Task: estimate the HSE06+D3 result for S4 V1 Y1 (P-1) (at 3 GPa).
Answer: mean atomic volume 22.1 Å³ per atom

Task: estimate the SG4 result for Ge2 Ti2 V1 Zr1 (P-4m2).
Answer: density of states within about 0.2 eV of the Fermi energy 0.866 states/eV per atom

Task: estimate the r²SCAN result for Cl2 Cs3 F1 (P-3m1).
Answer: electron effective mass 0.42 m0

Q: What does GGA-PBEsol give for Fe1 K1 O6 Sc2 (R-3) (on the lattice of KLa2FeO6)?
A: The highest spin moment of any atom is 2.164 Bohr magnetons.

Task: estimate the r2SCANh+SOC result for In2Ga2AlAs5 (I-4m2).
Answer: theoretical band gap 1.15 eV

Q: What does GGA-PBEsol give for K2 Li1 Na1 Se4 Zn2 (C222)?
A: The formation enthalpy is -0.96 eV atom⁻¹.

Q: What does GW (G0W0 from r2SCAN) give for Be2 O1 Te1 (Cmmm)?
A: The theoretical band gap is 1.32 eV.

Q: What does HLE17 give for Be1 Te2 Zn1 (Cm)?
A: The hole effective mass m_h* harmonically averaged over directions is 0.366 m0.

Q: What does rev-vdW-DF2 give for Pd5 Rh1 (P4/mmm) (-3% biaxial strain in the (100) plane)?
A: The density of states within about 0.2 eV of the Fermi energy is 1.893 states/eV per atom, the total energy per atom referenced to zero strain is 22.71 meV atom⁻¹ and the average in-plane stress (σ_xx + σ_yy)/2 (tensile > 0) is -7.941 GPa.

Task: estimate the PBEsol+SOC result for Ge1 O4 Ti1 (I-4m2) (remark: doubtful).
Answer: electron effective mass 1.04 m0

Task: estimate the PET-OMat-S (machine-learned potential) result for Ag1 Al2 Cu1 (R3m).
Answer: mean atomic volume 15.2 Å³ per atom

Q: What does TM give for WC-type RuB?
A: The mean atomic volume is 10.0 Å³ per atom.

Task: estimate the r²SCAN result for ordered Ge0.75Si0.25 (P3m1) (-1% biaxial strain in the (0001) plane).
Answer: total energy per atom referenced to zero strain 3.065 meV atom⁻¹ and average in-plane stress (σ_xx + σ_yy)/2 (tensile > 0) -2.129 GPa

Task: estimate the r²SCAN result for LuAlWO6 (P312).
Answer: electron effective mass 1.20 m0

Task: estimate the PET-OMat-S (machine-learned potential) result for Mn1 Si2 (P6422) (remark: without LO-TO splitting).
Answer: maximum zone-center phonon frequency (no LO-TO splitting) 456 1/cm

Q: What does MS2 give for Al1 Ga2 In2 P5 (R3m) (remark: doubtful: it includes the strain energy of another functional's geometry)?
A: The formation enthalpy is -0.37 eV atom⁻¹.

Task: estimate the PET-OMAD-S (machine-learned potential) result for Ag1 Cs3 K2 Sb2 (R-3m) (-4.5% biaxial strain in the (0001) plane).
Answer: total energy per atom referenced to zero strain 21.37 meV atom⁻¹ and average in-plane stress (σ_xx + σ_yy)/2 (tensile > 0) -2.097 GPa

Task: estimate the LDA+SOC result for Ca3Mg2Cu2As4 (P-3m1).
Answer: lowest optical-branch frequency at the BZ center (negative for an imaginary mode) 64.60 1/cm

Task: estimate the HSE06+BSE result for Ga3 O7 V1 (R3m) (-1% biaxial strain in the (11-20) plane).
Answer: lowest direct exciton binding energy 1.619 eV, energy of the lowest optically active exciton 3.774 eV and n_BSE(589 nm) 2.049

Q: What does DD-r2SCANH give for Ag1 Cd2 Ga1 Se4 (I-4)?
A: The theoretical E_g (direct) is 1.511 eV.
Measurements on Ag1 Cd2 Ga1 Se4 (Pmn21) find a band gap of 1.7 eV (293 K, optical absorption edge).

Q: What does GGA-PBEsol give for Ge1 Hf1 O4 (I41/a) (-1.2% uniaxial strain along [100])?
A: The lowest optical-branch frequency at the BZ center (negative for an imaginary mode) is 139.4 1/cm, the average electronic part of the relative permittivity is 4.746 and the n_∞ (orientational average) is 2.179.

Task: estimate the GGA-PBEsol result for ordered Li0.5Na0.5Cl (I-42d).
Answer: elastic tensor component C13 19.68 GPa, elastic tensor component C33 18.34 GPa, elastic tensor component C44 8.96 GPa, ν (Hill average) 0.401, polycrystalline longitudinal sound velocity 3.811 km s⁻¹ and polycrystalline transverse sound velocity 1.549 km s⁻¹

Q: What does GGA-PBEsol give for B2 Pb1 Se4 (I422)?
A: The lowest optical-branch frequency at the BZ center (negative for an imaginary mode) is 25.04 1/cm, the κ_l,avg (300 K) is 2.869 W m-1 K-1, the κ_ph(300 K) perpendicular to the c axis is 0.992 W m-1 K-1, the c-axis lattice thermal conductivity at 300 K is 6.623 W m-1 K-1 and the average lattice thermal conductivity of the isotopically pure crystal at 300 K is 3.075 W m-1 K-1.

Q: What does r²SCAN give for Cu2 Ti3 (I4/mmm) (at 4 GPa) (remark: without LO-TO splitting)?
A: The maximum zone-center phonon frequency (no LO-TO splitting) is 308 1/cm.